{"compound": "MgCd5S4Se2", "space_group": "P-3m1", "method": "PBEsol", "lowest zone-center optical phonon frequency (negative if imaginary) [1/cm]": 35.14}
{"compound": "SnAl2ZnAs4", "space_group": "I-42m", "method": "HSE06", "theoretical direct gap E_g,dir [eV]": 1.618, "orientationally averaged effective hole mass (harmonic average) [mₑ]": 0.189}
{"compound": "Al3Au5PdZr3", "space_group": "Imm2", "method": "PBEsol", "remark": "doubtful: the cell and its end members may not have kept one structure", "ΔE_mix vs. Fm-3m ZrAu2Al and Fm-3m ZrPd2Al [meV/atom]": -11.09}
{"compound": "hcp Fe", "space_group": "P63/mmc", "system": "+1.5% biaxial strain in the (11-20) plane", "method": "PBEsol", "lowest zone-center optical phonon frequency (negative if imaginary) [1/cm]": 234.0}
{"compound": "In3MgBa", "space_group": "I-4m2", "system": "-1% (001) biaxial strain", "method": "PBEsol", "mean atomic volume [Å^3/atom]": 28.2}
{"compound": "WVNbTa", "space_group": "F-43m", "method": "HSE06", "remark": "without LO-TO splitting", "highest Γ-point phonon frequency [1/cm]": 247}
{"compound": "CdAlSiN3", "space_group": "P21", "method": "HSEsol", "transverse acoustic velocity v_T in polycrystalline form [km s⁻¹]": 4.628, "Debye temperature (elastic) [K]": 687.6}
{"compound": "Ta3TiSi2", "space_group": "Fmm2", "system": "under biaxial strain of +1.5% in the (001) plane, other dimensions fixed", "method": "PBEsol", "remark": "without LO-TO splitting", "highest Γ-point phonon frequency [1/cm]": 416}
{"compound": "TeS3", "space_group": "R-3c", "method": "optB88-vdW", "theoretical energy gap [eV]": 0.00}
{"compound": "MgCdO2", "space_group": "P63/mmc", "method": "r²SCAN", "lowest zone-center optical phonon frequency (negative if imaginary) [1/cm]": -158.0}
{"compound": "Au6PdIn", "space_group": "I4/mmm", "method": "PET-OMat-S (machine-learned potential)", "mean atomic volume [Å^3/atom]": 18.0}
{"compound": "Nb3TaC4", "space_group": "Pm-3m", "method": "SCAN+rVV10", "DOS within ~0.2 eV of E_F [states/eV per atom]": 0.343}
{"compound": "ZnHgMg2Cd2S6", "space_group": "Cm", "method": "HSE06", "theoretical energy gap [eV]": 2.50}
{"compound": "RbKO", "space_group": "P42/mmc", "method": "PET-OMAD-S+D3(BJ) (machine-learned potential)", "bulk modulus B_0 [GPa]": 31}
{"compound": "FeSi-type RuSi", "method": "HSE06", "theoretical energy gap [eV]": 0.67, "lab value": "band gap 0.26 eV (electrical transport)"}
{"compound": "PdCu6Zn", "space_group": "P4/mmm", "method": "MACE-MPA-0 (machine-learned potential)", "single-crystal elastic constant C44 [GPa]": 76.20, "ν_VRH": 0.344, "longitudinal sound velocity v_l (polycrystalline) [km s⁻¹]": 4.638, "transverse acoustic velocity v_T in polycrystalline form [km s⁻¹]": 2.264, "Debye temperature (elastic) [K]": 324.4}
{"compound": "N2IBrCl2", "space_group": "P-1", "method": "PBEsol+D3(BJ)", "CBM effective mass [mₑ]": 1.50}
{"compound": "AlGaInAs3", "space_group": "Cm", "method": "r²SCAN", "remark": "without LO-TO splitting", "highest Γ-point phonon frequency [1/cm]": 352}
{"compound": "Al3AgLa3Ge2", "space_group": "P-62m", "method": "HSE06", "DOS within ~0.2 eV of E_F [states/eV per atom]": 0.402}
{"compound": "antiperovskite AlLa3N", "method": "PET-OMAD-S (machine-learned potential)", "mean atomic volume [Å^3/atom]": 26.0}
{"compound": "CsPbSb", "space_group": "P63mc", "method": "LAK", "orientationally averaged effective hole mass (harmonic average) [mₑ]": 0.359}
{"compound": "WV", "space_group": "Pm-3m", "system": "superlattice period 1 + 1", "method": "r²SCAN", "λ_e-ph": 0.579, "conduction-electron mean free path at room temperature [nm]": 8.546}
{"compound": "AlInZr4", "space_group": "P-6m2", "method": "PET-OMat-S (machine-learned potential)", "bulk modulus B_0 [GPa]": 99}
{"compound": "Cu2ScMg", "space_group": "Fm-3m", "method": "WC", "DOS within ~0.2 eV of E_F [states/eV per atom]": 0.692, "mean Fermi velocity ⟨v_F⟩ [10⁵ m/s]": 4.916}